crystal  symmetry  case  method  remark  result  expt.
HfAgScS4  Imma  -  revPBE0  -  calculated Eg (direct) 2.281 eV  -
CaMgCu2P2  P-3m1  -  optPBE-vdW  -  ΔEf -0.7 eV atom⁻¹  -
Tl2ScYS4  P2/m  -  LDA (VWN)  -  electron band mass 0.80 mₑ  -
VTaTi2N2  P4mm  biaxially strained by -1% in the (100) plane  GGA-PBEsol  -  volume 12 A^3/atom  -
FeAlSe3  Cmc21  -  r2SCAN meta-GGA  doubtful: it includes the strain energy of another functional's geometry  ΔEf -0.4 eV atom⁻¹  -
Mo2Ti2Nb3  R-3m  -  GGA-PBEsol  -  compression modulus 181 GPa  -
cubic Na3SbSe4  I-43m  at 3 GPa  DFT-LDA  -  volume 22 A^3/atom  Na3SbSe4 (I-43m) at ambient pressure: volume = 26.38 Å³/atom (diffraction)
A15 SnTa3  -  -  MACE-MPA-0 (machine-learned potential)  -  volume 19 A^3/atom  volume = 18.36 Å³/atom (diffraction)
AuCuAg12  Cmmm  -0.5% axial strain in the [100] direction  r2SCAN meta-GGA  -  lattice parameter a 4.050 Å; lattice constant b 28.63 Å; unit-cell parameter c 4.084 Å; density 10.90 g/cm³; mean distance to the closest neighbouring atom 2.852 Å; shortest center-to-vertex distance in the Au coordination polyhedron 2.822 Å  -
Al6Cu3Co  P3m1  -0.5% axial strain in the [1-100] direction  r2SCAN meta-GGA  -  mean transverse normal strain 0.109 %  -
Ag3Al5  Cm  -2% biaxial strain in the (001) plane  r2SCAN meta-GGA  -  N(E) within ~0.2 eV of EF 0.232 states/eV per atom; total energy per atom referenced to zero strain 7.596 meV atom⁻¹; average of the two in-plane principal stresses (tension taken as positive) -4.014 GPa  -
Ni9PdFeMn  P4mm  -  PET-OMat-S (machine-learned potential)  -  Hill shear modulus 87.00 GPa; Young's modulus E in the Hill approximation 225.0 GPa; C11 248.8 GPa; C12 149.6 GPa; C13 145.1 GPa; C33 252.0 GPa  -
C6H12S2  P-1  -  HSE06+D3(BJ)  doubtful  hole conductivity effective mass (directional harmonic mean) 5.569 mₑ  -
Pt2RhNiMg4Sb4  I222  -  HISS  -  calculated bandgap energy 0.0 eV  -
SrCaIrPtSn4  Amm2  -1% biaxial strain in the (001) plane  r2SCAN meta-GGA  -  lattice parameter a 7.569 Å; lattice constant b 4.329 Å; unit-cell parameter c 11.42 Å; density 8.783 g/cm³; mean distance to the closest neighbouring atom 2.836 Å; shortest center-to-vertex distance in the Sr coordination polyhedron 3.144 Å  -
Zr2CoNiSi2  C2/m  +1.5% uniaxial strain along [100]  GGA-PBEsol  -  N(E) within ~0.2 eV of EF 0.591 states/eV per atom; total energy per atom referenced to zero strain 2.921 meV atom⁻¹; σ_uniaxial (tensile > 0) 4.062 GPa  -